Computed values

GeSb2Se2Te2, sheet, +3.6% biaxial strain in its plane | HSEsol (remark: doubtful) | electron affinity (EA): 4.43 eV
hexagonal InSn (P6₃/mmc), biaxial ε∥ = +1%, (11-20) plane | PBEsol (remark: without LO-TO splitting) | highest-frequency Γ mode without LO–TO splitting: 126 cm-1
orthorhombic DyTiCo₁₁ (Imm2) | PBE | average volume per atom: 12.4 Å³/atom
rhombohedral PtAu (R-3m) | PBE | average volume per atom: 16.7 Å³/atom
HAlO₂, atomically thin sheet, uniaxial ΔL/L0 = +2.4% along the in-plane direction orthogonal to a shortest lattice vector | PBEsol | lattice constant a: 2.876 angstrom | lattice constant b: 3.763 angstrom | thickness excluding van der Waals radii: 5.258 angstrom | longest O–neighbour distance in the first coordination sphere: 1.956 angstrom | in-plane transverse strain: -0.493 %
cubic yttrium dodecaboride (Fm-3m) | RPBE | average volume per atom: 8.1 Å³/atom; vs experiment: volume 8.11 Å³/atom (diffraction)
Pb2TiO4 (I4/mmm) | GW (G0W0 from PBEsol) | calculated bandgap: 2.80 eV
tetragonal Ti₂Ta₂Ru₅Ni (P4mm), uniaxially strained by -1.2% along [100] | PBEsol | density of electronic states g(E) within roughly 0.2 eV on either side of the Fermi level: 0.715 states/eV per atom | DOS spin polarization near EF: -16.37 % | max. atomic spin moment ms: 0.343 Bohr magnetons | E_strained − E_unstrained: 1.735 meV/atom | axial stress under uniaxial loading (tensile positive): -3.135 GPa
monoclinic ZrPtS₄ (P2/m), biaxial ε∥ = -3%, (100) plane | HSE06 | calculated direct band gap: 1.432 eV
orthorhombic YInN₂ (Imm2) | SevenNet-0 (machine-learned potential) | average volume per atom: 14.0 Å³/atom
Fe6PtCo (P4/mmm) | PBEsol | density of electronic states g(E) within roughly 0.2 eV on either side of the Fermi level: 0.645 states/eV per atom | DOS spin polarization near EF: -36.29 % | max. atomic spin moment ms: 2.686 Bohr magnetons
orthorhombic ordered Hf₀.₂₅Ti₀.₇₅O₂ (Immm) | PBE | E_form: -3.15 eV atom⁻¹
YAlO3 (R-3c) | PBE | lowest zone-centre optic mode frequency (negative when imaginary): 17.24 cm-1
hexagonal Ni₂SbBr (P-6m2), pressure: 10 GPa | HSE06 | calculated bandgap: 0.00 eV
tetragonal ordered Zr₀.₅Ti₀.₅N (P4/mmm) | vdW-DF2 | density of electronic states g(E) within roughly 0.2 eV on either side of the Fermi level: 0.429 states/eV per atom | average vF: 7.007 10⁵ m/s
InAlGa2S6 (Cm), +0.75% uniaxial strain along [010] | PBEsol | longest Al–neighbour distance in the first coordination sphere: 2.537 angstrom | average lateral strain: -0.220 %
FePt2Au (P4/mmm) | EAM (force field) (remark: not the ground state) | elastic tensor component C44: 88.27 GPa | νH: 0.378 | isotropic aggregate VP: 4.227 km s⁻¹ | aggregate shear-wave velocity VS: 1.873 km s⁻¹ | elastic Debye temperature θD: 258.9 K
orthorhombic ordered FeGe₁.₅Si₀.₅ (Fmm2), shear strain of +3% between the [001] and [010] directions | PET-OMat-S (machine-learned potential) | E_strained − E_unstrained: 4.025 meV/atom | shear stress component: 3.095 GPa
monoclinic Lu₄Ag₂LiCuS₈ (Cm), -2.25% biaxial strain in (001), no Poisson relaxation | PBEsol | mh* (harmonic average over directions): 0.493 m_0 | avg. in-plane stress (+ = tension): -4.159 GPa
tetragonal BaPbZr₂O₆ (P4/mmm) | PBEsol | E_form: -2.97 eV atom⁻¹
W3NbGe2Si6 (C2/m) | PBE | average volume per atom: 14.4 Å³/atom
orthorhombic GeSi₂O₆ (C222), biaxial ε∥ = -0.5%, (001) plane | HSE06@PBE | calculated bandgap: 6.72 eV
V2O5 (Pbam) | PBE | calculated direct band gap: 1.311 eV; vs experiment: V2O5 (Pmmn): smallest direct gap 2.3 eV (powder, diffuse reflectance)
rhombohedral ScAl₃O₆ (R3) | PBE (remark: doubtful) | mh* (harmonic average over directions): 1.080 m_0
trigonal ordered Cd₀.₁₂₅Zn₀.₈₇₅S (P3m1), shear strain of +5.4% between the [0001] and [1-100] directions | PBE | lowest zone-centre optic mode frequency (negative when imaginary): 28.62 cm-1 | mean electronic dielectric constant ε∞: 6.017 | n∞ (orientational average): 2.453
orthorhombic HfZrTi₂O₈ (C222), uniaxially strained by +3% along [010], zero transverse strain | mBJ (remark: doubtful) | average electron effective mass: 1.21 m_0
Ag2CuSn (P21/m), +2.4% biaxial strain in the (001) plane | PBEsol+D3(BJ) | calculated bandgap: 0.00 eV
tetragonal niobium monohydride (I4/mmm), biaxial ε∥ = -0.75%, (001) plane | PBEsol | average volume per atom: 9.8 Å³/atom
WSeTe, atomically thin sheet | rev-vdW-DF2 (remark: doubtful) | VBM depth below vacuum: 5.41 eV
In2GaAs3 (P3m1) | r²SCAN | average volume per atom: 26.6 Å³/atom
rhombohedral ordered AlTe₀.₅Se₀.₅ (R3m) | rVV10 (remark: without LO-TO splitting) | highest-frequency Γ mode without LO–TO splitting: 426 cm-1
TiTaW (Imma) | SevenNet-l3i5 (machine-learned potential) | E_form: -0.08 eV atom⁻¹